MoZrSe3Te (Pm, monoclinic)
functional: MACE-MPA-0 (machine-learned potential)
remark: doubtful: it includes the strain energy of another functional's geometry
formation energy: -0.76 eV per atom

Tl2GeClBr3 (Immm, orthorhombic)
functional: GAM
remark: without LO-TO splitting
highest zone-center phonon: 107 cm⁻¹

SnS2 (R-3m, rhombohedral), under an applied pressure of 3 GPa
functional: HSE06+D3(BJ)
computed smallest direct gap: 2.456 eV
measured: SnS2 (CdI2 type (C6), P-3m1) at ambient pressure: smallest direct gap 2.88 eV (direct transition, optical absorption)

BeZnSi2As4 (P1, triclinic)
functional: PBEsol
formation energy: -0.18 eV per atom

YHfFe2CGe2 (Cm, monoclinic)
functional: PBEsol
formation energy: -0.62 eV per atom

Sr2GeO2Se2 (C2/m, monoclinic)
functional: LDA
remark: doubtful
electron effective mass: 0.22 electron masses

FeAu (Pm-3m)
functional: LDA
remark: not the ground state; doubtful
mean Fermi velocity: 2.508 10⁵ m/s

K3SiBr7 (P4/mbm, tetragonal)
functional: LDA
electron effective mass: 0.88 electron masses

monoclinic InSe (C2/m)
functional: r²SCAN+D3(BJ)
bulk modulus: 29 GPa
measured: bulk modulus 44 GPa (equation-of-state fit)

CoPd5 (R32, rhombohedral)
functional: PBEsol
computed band gap: 0.00 eV

CaPdMn (Imma, orthorhombic)
functional: PBEsol
remark: not the ground state
bulk modulus: 80 GPa

SrMnPb (P4/nmm, tetragonal)
functional: SevenNet-0 (machine-learned potential)
remark: not the ground state
formation energy: -0.11 eV per atom

PbSi2Ge3 (C222, orthorhombic)
functional: HSE06
computed band gap: 0.39 eV

CdSnO3 (R-3c, rhombohedral)
functional: SevenNet-0+D3(BJ) (machine-learned potential)
formation energy: -1.53 eV per atom

HfAl2F8 (C2/m, monoclinic), at the lattice parameters of HfGa2F8
functional: LDA
remark: doubtful
electron effective mass: 2.37 electron masses

In5GaAs3Sb3 (Pmm2, orthorhombic)
functional: SevenNet-l3i5 (machine-learned potential)
formation energy: -0.17 eV per atom

TaNbN (Cm, monoclinic), under biaxial strain of -1.5% in the (001) plane
functional: r2SCAN
volume: 13.2 Å³ per atom

Ta5WCo6 (Immm, orthorhombic)
functional: r2SCAN
Poisson's ratio (Hill average): 0.397
longitudinal speed of sound in a polycrystal: 4.709 km/s
transverse speed of sound in a polycrystal: 1.946 km/s
elastic Debye temperature: 273.5 K

Ti2CoMg (F-43m), on the lattice of Mn2CoMg
functional: LDA
magnetic moment: 0.00 μB per atom

Sc2Zn2SiGe (P-6m2), on the lattice of Eu2Zn2SiGe
functional: PBEsol
mean distance to the nearest neighbour: 2.678 Å
mean distance from the Sc site to its 12 nearest neighbours: 3.180 Å

TlF (Cmcm)
functional: r²SCAN+rVV10
computed band gap: 2.30 eV

C12H12S4 (P21/c, monoclinic)
functional: r²SCANh
computed band gap: 2.23 eV

YGa3Al2N6 (C222, orthorhombic)
functional: mBJ
computed band gap: 3.25 eV

Y3Zn2Ga (P-3m1, trigonal)
functional: SevenNet-0 (machine-learned potential)
lowest optical phonon at the zone centre (negative if imaginary): 74.86 cm⁻¹